A (0001)-oriented film of tellurium (about 12 Å thick, with sulfur in place of the outermost tellurium) was studied in HSE03, where its calculated band gap equals 0.0 eV.
Within PBEsol, neutral gallium on the aluminum site in GaAl₂Li₃O₆ (C2/m, no. 12) (48-atom host supercell) is found to have a calculated widest gap near the Fermi level of 5.056 eV and a calculated gap between filled and empty levels of 5.056 eV.
Within r2SCAN+D3(BJ), AsP₃ (R3̄m, no. 166) (remark: doubtful: differences from other cells or methods may come from unequal k-meshes, smearings or other settings) is found to have an elastic constant C44 of 65.17 GPa.
RuNiSi2 (Pmn21) was studied in PBE, where its bulk modulus equals 195 GPa.
Within PBEsol, Mo substituting for Nb in Li2TaNbO6 (R3) (1 in 4) is found to have a lattice constant a of 5.133 Å, a lattice constant c of 13.77 Å, a mean distance from the doped site to its 6 nearest neighbours of 1.957 Å and a change in volume per atom of -0.385 %.
A neutral vacancy on the selenium sublattice (site 2 of 2) in Cd₂SeS (P4̄m2, no. 115) (24-atom cell, chemical potentials of the pure elements) was studied in LDA (remark: doubtful: it includes the strain energy of another functional's geometry), where its formation energy equals 2.7 eV.
Within PBEsol, VNbTiWO₈ (Pm, no. 6) is found to have a density of 6.463 g/cm³, a mean distance to the nearest neighbour of 1.935 Å, a lattice constant a of 4.734 Å, a lattice constant b of 2.884 Å, a lattice constant c of 9.477 Å and a β of the conventional cell of 90.48 °.
Within PBE+D3(BJ), a sheet of Sn2Ge2S4Te3Se (remark: doubtful: it includes the strain energy of another functional's geometry) is found to have an energy of mixing from SnGeS2Se2 and SnGeS2Te2 as such sheets of 2.474 meV/atom.
In₄Al₂SbAs₄P (P1, no. 1) was studied in PBEsol, where its shear modulus (Hill average) equals 29.34 GPa, its Young's modulus (Hill average) equals 75.63 GPa, its highest zone-centre vibration of the computed cell equals 388.6 cm⁻¹, its energy of mixing from In6SbAs4P and Al6SbAs4P in the Cm structure equals 4.037 meV/atom, its Poisson's ratio (Hill average) equals 0.289 and its Vickers hardness (empirical estimate) equals 4.431 GPa.
A neutral P-on-Al antisite (next to 3 P and 1 Sb) in Al2PSb (R3m) (28-atom cell, from the pure elements) was studied in PBEsol, where its formation energy equals 2.3 eV.
Within PBE+D3(BJ), Si substituting for Ga (next to 1 Ga and 3 Te) in InGa3Te2Se2 (P3m1) (8.33% Si) is found to have a lattice constant a of 3.997 Å, a lattice constant c of 16.29 Å, a mean distance from the doped site to its 4 nearest neighbours of 2.565 Å and a change in volume per atom of -0.481 %.
Within PET-MAD-S 1.6 (machine-learned potential), indium substituting for tin in PtSnS₂Se₂ (Pm, no. 6) (sublattice concentration 1/4) (remark: doubtful: it includes the strain energy of another functional's geometry) is found to have a substitution energy of 0.2 eV.
Within PET-MAD-S 1.6 (machine-learned potential), TlPbI3 (Cmcm) is found to have a volume of 42 Å³/atom. Experiment gives TlPbI3 (Cmcm) a volume of 40.81 Å³/atom (diffraction).
Within PBEsol, the CoMnSi(100) surface (Pnma, no. 62) (8.4 Å thick film) is found to have a magnetic moment of 1.3 μB/atom.
NiTiSi₄ (R3̄m, no. 166) was studied in PET-OMat-S (machine-learned potential), where its volume equals 15 Å³/atom.
The (10-10) surface of wurtzite AlP (P63mc) (16.8 Å film) was studied in HSE06, where its calculated smallest direct gap equals 2.691 eV. Experimentally, bulk AlP (F-43m) has a smallest direct gap of 3.6 eV (298 K, at zone centre).
Within r2SCAN+SOC, aluminum substituting for silicon (next to 3 Co, 1 Ni and 1 Si) in NiCoHfSi₂ (C2/m, no. 12) (sublattice concentration 1/12) (remark: doubtful: it includes the strain energy of another functional's geometry) is found to have a substitution energy of 1.0 eV.
Within AM05, the neutral lutetium self-interstitial in ScLuSi₂O₇ (C2, no. 5) (33-atom host supercell) is found to have a calculated widest gap near the Fermi level of 3.593 eV and a calculated gap between filled and empty levels of 0.022 eV.
Within PBEsol, the theta-tantalum(III) nitride(112̄0) surface (P6̄m2, no. 187) (7.3 Å thick film) is found to have a work function of 4.5 eV. In the lab, TaN (phase not stated) shows a work function of 4.3 eV (film, approximate, gate metal).
Within EAM (force field), the AgW₂(010) surface (Fmmm, no. 69) (4.4 Å thick film) is found to have a surface energy of 1.8 J/m2.
the niobium(IV) carbide(0001) surface (P6₃/mmc, no. 194) (11.1 Å thick film) was studied in revPBE (remark: doubtful: it includes the strain energy of another functional's geometry), where its surface energy equals 1.6 J/m2. Measurements on NbC (Fm-3m) find a mean surface energy of 2.35 J/m².
Within PET-OMAD-S+D3(BJ) (machine-learned potential), a 2D form of BiSbBr₆ (R3, no. 146) (number of layers: 3) is found to have a cleavage energy of 0.3 J/m2.
A 2D form of WNbTe₄ (Cm, no. 8) (1-layer-thick film) was studied in vdW-DF-cx, where its density of states within about 0.2 eV of the Fermi level equals 0.676 states/eV per atom.
Within PBE, a neutral vacancy on the tin sublattice in cubic cesium hexabromostannate(IV) (36-atom host supercell) (remark: doubtful: the run may have ended in a false, metastable or unconverged electronic or spin state) is found to have a net spin moment of the cell of 4 μB and a largest spin moment on one atom of 0.790 μB.